Calculated properties

| formula | symmetry | system | functional | average volume per atom [Å³ per atom] | experiment |
|---|---|---|---|---|---|
| Er1 Ga2 | P6/mmm, hexagonal | - | PBEsol | 19 | volume = 20.66 Å³/atom (diffraction) |
| TaVO5 | Pm | - | PET-MAD-S 1.6 (machine-learned potential) | 13 | TaVO5 (Pnma): volume = 16.19 Å³/atom (diffraction) |
| Bi2 K3 Na3 | P-6m2, hexagonal | - | r2SCAN+D3(BJ) | 37 | - |
| Ge1 Nb1 Si3 W1 | Cm, monoclinic | at p = 2 GPa | r2SCAN | 14 | - |
| Au1 Hg3 O2 | Pmma, orthorhombic | - | PBE+D3(BJ) | 19 | - |
| zinc tin antimonide | P-4m2, tetragonal | - | LDA | 30 | - |
| Pb3 Sn1 Te4 | P4/mmm, tetragonal | - | PET-OMAD-S (machine-learned potential) | 33 | - |
| Al10 Co3 Rh1 | P63/mmc, hexagonal | - | PBE | 14 | - |
| Ba2 O6 Ti1 Zr1 | P4/mmm, tetragonal | uniaxial [001] strain of +1.6% | PBEsol | 14 | - |
| Bi1 Ge2 S5 Sb1 | R3m, rhombohedral | - | rev-vdW-DF2 | 23 | - |
| Sr2TiSnO6 | P4/mmm | at 4 GPa | LAK | 13 | - |
| Al2 As1 Ga2 Sb3 | R3m, rhombohedral | -1% (0001) biaxial strain | MACE-MPA-0 (machine-learned potential) | 28 | - |
| P2 Pb1 Ru1 | R3m, rhombohedral | at p = 4 GPa | PBEsol | 21 | - |
| CsMgBr3 | P63/mmc | - | PBEsol | 32 | - |
| Mn2 O7 Si1 W1 | Cm, monoclinic | - | PET-OMat-S (machine-learned potential) | 13 | - |
| Pt1 Ru3 | R-3m, rhombohedral | - | PBEsol | 14 | - |
| MnS2 | Fd-3m | - | LDA | 16 | MnS2 (Pa-3): volume = 18.76 Å³/atom (diffraction) |
| bromine trifluoride | Cmc21, orthorhombic | - | PET-OMAD-S+D3(BJ) (machine-learned potential) | 17 | volume = 16.07 Å³/atom (diffraction) |
| Al1 In1 N2 | P-6m2, hexagonal | at p = 8 GPa | PBE | 12 | - |
| C4 N2 Ta3 Ti3 | P4mm, tetragonal | - | PBE | 11 | - |
| hcp Ru | P63/mmc | -0.75% biaxial strain in the (10-10) plane | EAM (force field) | 13 | unstrained Ru (P63/mmc): volume = 13.55 Å³/atom (diffraction) |
| Ni2WSb | Fm-3m | - | PET-OMat-S (machine-learned potential) | 14 | - |
| Ba2 In1 Sb1 Se5 | Cmc21, orthorhombic | -1.5% (001) biaxial strain | LDA | 28 | unstrained Ba2 In1 Sb1 Se5 (Cmc21): volume = 29.56 Å³/atom (153 K, diffraction) |
| Hf1 Se4 Ti1 | Cmmm, orthorhombic | - | r2SCAN | 24 | - |
| C4 Ge1 Si3 | Pmm2, orthorhombic | - | rev-vdW-DF2 | 11 | - |
| wurtzite cadmium sulfide | - | -1.2% (11-20) biaxial strain | PBEsol | 25 | unstrained CdS (P63mc): volume = 25.12 Å³/atom (diffraction) |
| NiAs-type IrSn | - | uniaxial [1-100] strain of +1.5% | PET-OMat-S (machine-learned potential) | 20 | unstrained IrSn (P63/mmc): volume = 19.05 Å³/atom (diffraction) |
| Sn3SSe5 | P3m1 | - | rev-vdW-DF2 | 26 | - |
| PbAu2Se4 | I41/a | - | LDA | 23 | - |
| Ge1 S2 Se2 Si1 | C2, monoclinic | ordered C2 structure with 50% unlike-atom pairs | LDA | 23 | - |
| Ga | I-43d | +1.5% uniaxial strain along [110] | PET-OMat-S (machine-learned potential) | 19 | unstrained Ga (Cmcm): volume = 18.63 Å³/atom (220 K, diffraction) |
| MgO | Fm-3m | - | PET-MAD-S 1.6+D3(BJ) (machine-learned potential) | 9 | volume = 9.35 Å³/atom (300 K, diffraction) |